Calculated properties

formula & symmetry & system & lab value & theory & remark & result \\
\hline
LaRhGe3 & I4mm & (100) surface, 6.6 Å film & - & vdW-DF-C09 & doubtful: it includes the strain energy of another functional's geometry & γ$_{surf}$ 1.28 J m-2 \\
tetragonal tungsten disilicide & I4/mmm, no. 139 & - & volume 13.48 Å³/atom (diffraction) & PBE & - & atomic volume 13.7 Å³ per atom \\
Zr$_2$NbN$_3$ & Immm, no. 71 & - & - & PET-OMat-S (machine-learned potential) & - & atomic volume 11.7 Å³ per atom \\
In$_2$GeSiO$_7$ & Cm, no. 8 & neutral copper interstitial defect ($\mathrm{Cu_{i}}$), 33-atom cell & - & PBE & - & maximum host-atom displacement 0.768 Å \\
ZrO2 & Pnma & (010) surface, 8.0 Å film & ZrO2 (phase not stated): mean surface energy 0.6 J/m² & BLYP & doubtful: it includes the strain energy of another functional's geometry & γ$_{surf}$ 0.49 J m-2 \\
In$_2$Ga$_5$P$_5$As$_2$ & R3m, no. 160 & - & - & PBEsol & doubtful: it includes the strain energy of another functional's geometry & E$_f$ -0.27 eV/atom \\
InGaS2 & R3m & sheet, 2 layers & - & PBE0@PBE & doubtful & VBM depth below vacuum 6.50 eV \\
Pt$_2$GeSi (100) surface & Pmn2$_1$, no. 31 & 9.1 Å film & - & PBE & - & N(E) within ~0.2 eV of E$_F$ 0.412 states/eV per atom \\
MgZnF$_4$ & P-42$_1$m, no. 113 & - & - & PET-MAD-S 1.6 (machine-learned potential) & - & E$_f$ -3.24 eV/atom \\
AlGaPAs & R3m, no. 160 & - & - & r²SCAN+rVV10 & doubtful: the cell and its end members may not have kept one structure & ΔE$_{mix}$ vs. R3m Al$_2$PAs and R3m Ga$_2$PAs 11.53 meV per atom \\
IrNiGe$_2$ & Pmn2$_1$, no. 31 & - & - & MACE-MPA-0 (machine-learned potential) & - & minimum optical phonon frequency ω$_{min}$ at the Γ point (imaginary modes negative) 74.34 1/cm \\
Na2MgC2O6 & R-3 & Hg substituting for Na, 1 in 8 & - & PBEsol & - & total magnetization of the cell 0.999 μ_B; maximum local spin moment 0.380 μ_B \\
akimotoite (magnesium metasilicate) & - & - & formation enthalpy -1490 kJ/mol, or -3.0875 eV/atom (ilmenite, 298 K) & LDA & - & E$_f$ -3.19 eV/atom \\
silver indium telluride (11-20) surface & R3m, no. 160 & 9.3 Å film & bulk AgInTe2 (chalcopyrite, I-42d): band gap 0.96 eV & PBE & - & computed electronic band gap 0.57 eV \\
Sn3Si2CGe4 & Imm2 & (100) surface, 4.0 Å film & - & PBEsol & - & electron affinity (EA) 4.23 eV \\
HfSSe & - & ultrathin sheet & - & HSE06 & - & computed largest energy gap near the Fermi level 1.554 eV; computed energy separation between the highest filled and lowest empty states 1.554 eV \\
In$_3$N$_2$As (100) surface & Imm2, no. 44 & 5.6 Å film & - & PBEsol & - & VBM depth below vacuum 5.03 eV \\
Pt & Fm-3m & (001) surface, 3.9 Å film & Pt (fcc, Fm-3m): work function 5.5 eV (polycrystal) & PBE+SOC & - & E$_{vac}$ − E$_F$ 5.71 eV \\
MnFeNi (11-20) surface & P3m1, no. 156 & 4.9 Å film & - & vdW-DF-C09 & doubtful & E$_{vac}$ − E$_F$ 4.31 eV \\
Ti$_2$CN (100) surface & Pmmn, no. 59 & 7.5 Å film & - & optB88-vdW & - & N(E) within ~0.2 eV of E$_F$ 0.349 states/eV per atom \\
Ti$_2$HfMoC$_4$ & P2/m, no. 10 & neutral carbon-site vacancy (VC) (next to 1 Hf, 2 Mo and 3 Ti), 32-atom cell & - & PBEsol & - & N(E) within ~0.4 eV of E$_F$ 0.315 states/eV per atom \\
Ga3Al2PSb2As2 & Cm & - & - & HSE06@PBE & - & computed electronic band gap 0.97 eV \\
NbWCo4 & F-43m & Fe substituting for W, 1 in 4 & - & PBEsol & - & a-axis lattice constant 6.586 Å; average distance from the dopant site to its 16 nearest neighbors 2.743 Å; ΔV/V (per-atom volumes) -0.666 % \\
Sb$_2$Se$_2$Te & - & neutral antimony-site vacancy (VSb) (next to 3 Se and 3 Te) in a sheet, under +1.5% of biaxial strain in its plane, 35-atom cell, from the pure elements & - & revPBE & doubtful: it includes the strain energy of another functional's geometry & ΔE$_f$ 2.14 eV \\